Calculated properties

crystal  symmetry  case  method  remark  result  observed
WMoSe4  P-6m2  (0001) biaxial strain, ε = +3%  PET-OMat-S+D3(BJ) (machine-learned potential)  -  lowest Γ-point phonon frequency excluding acoustic modes (imaginary reported as negative) 23.25 cm^-1  -
InGaAlP3  P3m1  (0001) biaxial strain, ε = -2%  PET-OMAD-S+D3(BJ) (machine-learned potential)  -  strain energy Es 8.792 meV atom⁻¹; mean in-plane normal stress in the tension-positive convention -3.398 GPa  -
Mo3ReS6Se2  P3m1  (0001) biaxial strain, ε = +4.5%  GFN1-xTB (tight binding)  doubtful: it relaxed to a cell whose proportions differ from the given one's by over 8%  V/N 19.6 Å³ per atom  -
CaBPF10  P-62m  -  GGA-PBE  -  heat of formation -3.00 eV/atom  -
WMoS4  -  freestanding sheet, strained -1.5% along both in-plane axes  GGA-PBEsol  -  strain energy Es 7.743 meV atom⁻¹; average in-plane stress (tensile positive) -2.855 N/m  -
ZnMn3Te4  P-3m1  -  LDA  -  magnetic moment 1.44 Bohr magnetons per atom  -
ZnSiCl6  P-3  -  revTPSS  doubtful: it includes the strain energy of another functional's geometry  heat of formation -0.96 eV/atom  -
TiPdSi  F-43m  -  GGA-PBEsol  -  theoretical direct band gap 1.536 eV  -
indium arsenide  -  -3% (001) biaxial strain, out-of-plane dimension fixed  GFN1-xTB (tight binding)  without LO-TO splitting  ω_max(Γ) 258 cm^-1  unstrained InAs (F-43m): highest zone-centre phonon = 215 cm⁻¹ (polycrystal, far-infrared reflectivity)
ZnLiAl  P4mm  -  GGA-PBEsol  -  V/N 16.6 Å³ per atom  -
MgSnO2  Imma  Imma order  HSEsol  -  theoretical VBM–CBM gap 2.51 eV  -
Na2ClBr  R-3m  in the unit cell of Ag2ClBr  GGA-PBEsol  -  B0 37 GPa  -